DFT results

## VZrHfS6 (space group P3m1)
rev-vdW-DF2 results
magnetic moment: 0.11 μ_B/atom

## Ge2CdBi2 (space group I4/mmm), on the lattice of Sn2CdBi2
LDA results
density of states within about 0.2 eV of the Fermi energy: 0.523 states/eV per atom

## B4P3As (space group Amm2)
revTPSS results
volume per atom: 12.1 Å3/atom

## Sn3InPt4La2 (space group P-4m2)
AM05 results
remark: doubtful: it includes the strain energy of another functional's geometry
heat of formation: -0.84 eV atom⁻¹

## enargite-type copper selenophosphate, -3% biaxial strain in the (001) plane
r2SCAN results
calculated E_g^dir: 0.537 eV
lab value: unstrained Cu3PSe4 (Pmn21): band gap = 1.35 eV (optical band gap)

## Ir6NbHf (space group Fm-3m)
r2SCAN results
crystal density: 19.61 g/cm^3
average nearest-neighbor distance: 2.773 Å
lattice parameter a: 7.844 Å
average Nb-site bond length (12 nearest neighbors): 2.773 Å

## Sn2ZrPbO7 (space group P21/m)
r2SCAN+rVV10 results
remark: doubtful: it includes the strain energy of another functional's geometry
heat of formation: -2.33 eV atom⁻¹

## AlGa2B2As5 (space group Cm)
HSE06 results
calculated band gap: 1.17 eV

## PtSnSe3 (space group C2/m)
r2SCAN results
remark: doubtful
electron effective mass m*: 0.34 m_0

## graphite (carbon) (space group P63/mmc), +3% shear strain between [11-20] and [0001]
GFN1-xTB (tight binding) results
energy difference ΔE with respect to the unstrained lattice: 0.026 meV per atom
shearing stress (τ): 0.035 GPa

## Pt3Te2 (space group R32), +1.5% biaxial strain in the (11-20) plane, other dimensions held
PBEsol results
density of states within about 0.2 eV of the Fermi energy: 0.324 states/eV per atom
energy difference ΔE with respect to the unstrained lattice: 7.404 meV per atom
mean biaxial stress (tension positive): 3.667 GPa

## C6H6BIO2 (space group P-1)
r2SCAN+D3(BJ) results
calculated band gap: 3.57 eV